r2SCANh run on Ba4Nb2WO12 (barium niobium tungsten oxide) in #166 finished: enthalpy of formation = -3.09 eV per atom
r2SCAN meta-GGA run on hafnium tin carbide MAX phase finished: bulk modulus = 148 GPa [observed: bulk modulus = 169 GPa (211 MAX phase, hexagonal, powder, 300 K, high-pressure energy-dispersive XRD in DAC)]
r2SCAN meta-GGA run on BiTiRuO6 (bismuth titanium ruthenium oxide) in #149 finished: average volume per atom = 12.6 A^3/atom
an independent-particle absorption spectrum (r2SCAN, shifted to G0W0's gap) run on MgGa2GeN4 in Pmn21 finished: photon energy at which the absorption coefficient reaches 1 μm⁻¹ = 4.04 eV, calculated absorption onset relative to the band gap = 0.04 eV, birefringence at 589 nm = 0.017, index of refraction n for 589 nm light = 2.18
G₀W₀@r2SCAN run on CaPt3Ge (calcium platinum germanide) in #129, start: r²SCAN finished: G0W0 quasiparticle lifetime of electrons 2 eV above the Fermi level = 10.8 fs, G0W0 electron inelastic mean free path at 2 eV = 5.0 nm, G0W0 quasiparticle lifetime of holes 2 eV below the Fermi level = 7.9 fs, hot-hole inelastic mean free path λ_h at 2 eV from one-shot GW = 1.5 nm, G0W0 electron inelastic mean free path at 5 eV = 1.2 nm
G₀W₀@r2SCAN, before the exciton run on BaBS3 in #1 finished: calculated G₀W₀ quasiparticle gap (excitonic effects neglected) = 3.18 eV
r2SCAN+DMFT at 600 K run on GdFeO3-type VYO3, double counting: following, kelvin: 600 finished: relative DMFT spectral weight of the magnetic ions at the poorer gap edge (taken as 0 for no gap or a gap set by a wide band) = 84 %
r2SCAN meta-GGA run on Cd2AgBS4 in #31 finished: magnetic moment per atom = 0.00 μB per atom
r2SCAN meta-GGA run on CuZn2AlS4 (copper zinc aluminum sulfide) in #121, temperature: 300, carriers: electrons, doping: 19 finished: n-type power factor anisotropy at 300 K (AMSET, best-axis peak over worst-axis value at the same doping) = 1.0, peak n-type ZT at 300 K with an assumed lattice thermal conductivity = 0.14, deformation potential Ξ of the conduction band = 6.8 eV, high-frequency dielectric constant ε_∞ used in the AMSET calculation = 5.7
r2SCAN, from the Fermi surface run on Zr4RuPd in P4/mcc finished: direction-averaged plasma frequency = 2.43 eV
r2SCAN meta-GGA run on Sn2Zn2Sb3P in #5, (31-1)-oriented surface finished: γ_surf = 0.51 J m⁻²
HSE06, on the structure from r2SCAN run on Ca4TiN4 (calcium titanium nitride) in #2 finished: HSE06 electronic dielectric constant = 5.26
r2SCAN+rVV10 run on HfGeTe4 in #36, (010)-oriented surface finished: E_vac − E_VBM = 4.83 eV
Boltzmann equation in the hybrid HSE06 run on CaGaP (calcium gallium phosphide) in #63, temperature: 300, grain: 20 finished: mode-averaged relative phonon linewidth ⟨Γ/ω⟩ (HSE06 + BTE, 300 K) = 1.22 %, relative coherence contribution to the lattice thermal conductivity at 300 K (BTE, HSE06) = 1.65 %
HSE06 hybrid DFT run on In4GeS4 in Pa-3 finished: calculated minimum direct energy gap = 2.01 eV, calculated E_g^SOC = 1.96 eV, mass per unit volume = 4.66 g/cc, energy above the convex hull of competing phases = -9 meV/atom
r2SCAN meta-GGA run on ordered PdIn0.5Al0.5 in #123 finished: enthalpy of formation = -0.73 eV per atom
r2SCAN meta-GGA run on rubidium zinc phosphate in #4, (10-1)-oriented surface finished: γ_surf = 0.49 J m⁻²
G₀W₀@r2SCAN run on Nb4SiC3 in P63/mmc finished: G0W0 quasiparticle lifetime of electrons 2 eV above the Fermi level = 7.3 fs, G0W0 electron inelastic mean free path at 2 eV = 2.8 nm, G0W0 electron inelastic mean free path at 5 eV = 0.9 nm, G0W0 quasiparticle lifetime of holes 2 eV below the Fermi level = 8.8 fs, hot-hole inelastic mean free path λ_h at 2 eV from one-shot GW = 4.3 nm
Boltzmann equation in r2SCAN run on ordered Mg0.75Zn0.25Te in #121, temperature: 300 finished: r2SCAN BTE lattice thermal conductivity at 300 K, averaged over x, y and z = 12.06 W/(m·K), minimum principal component of κ_ph(300 K) from the BTE at the r²SCAN level = 11.90 W/(m·K), anisotropy factor κ_lat(max)/κ_lat(min) at T = 300 K from the BTE with the r2SCAN meta-GGA = 1.02, ⟨Γ/ω⟩ (phonon BTE, r2SCAN, 300 K) = 0.94 %, off-diagonal fraction κ_OD/κ_L at 300 K (BTE, r2SCAN) = 0.73 %
r2SCAN+rVV10 run on Cs2Ag2F5 in Imma finished: enthalpy of formation = -2.07 eV per atom
perturbation theory (r2SCAN) run on MgHg2S3 (magnesium mercury sulfide) in #44, temperature: 600, bands: hse06, carriers: electrons, doping: 19 finished: high-frequency dielectric constant ε_∞ used in the AMSET calculation = 6.5
r2SCAN+rVV10 run on BaCa2Sb2 (barium calcium antimonide) in #164 finished: enthalpy of formation = -1.28 eV per atom
anisotropic Eliashberg theory in r2SCAN run on YCuSi2 in Cmcm finished: anisotropic Eliashberg Tc with the r2SCAN functional (incl. SOC correction, if any) = 0.0 K
r2SCAN, from the optical spectrum run on Zr5Ge3 (zirconium germanide) in #193 finished: Drude plasma frequency = 2.80 eV
r2SCAN+rVV10 run on AgC2O2 in #14, (102)-oriented surface finished: γ_surf = 0.39 J m⁻²
linear response in r2SCAN run on intermetallic ScAg5 in #12, spin-orbit: if heavy finished: EPC constant λ = 0.24
PBE0 run on Cd2K2Ge2O7 in #20 finished: total (electronic + ionic) dielectric constant = 7.6
r2SCAN meta-GGA run on K3Ag9Sb4S12 in I-4 finished: enthalpy of formation = -0.47 eV per atom
r2SCAN meta-GGA run on BaAlBO4 in R3 finished: average volume per atom = 13.5 A^3/atom
r2SCAN meta-GGA run on intermetallic Hf2VAl3 in #194 finished: calculated band gap = 0.00 eV
strained cells' stresses (r2SCAN) run on ZnSiAsP in #24 finished: longitudinal elastic stiffness given to AMSET = 157 GPa
r2SCAN+U, with HSE06's ε∞ run on Gd2W4O15 in P21/c finished: maximum phonon frequency ω_max at Γ (with NAC) = 1012 cm-1, greatest of the three principal refractive indices = 1.80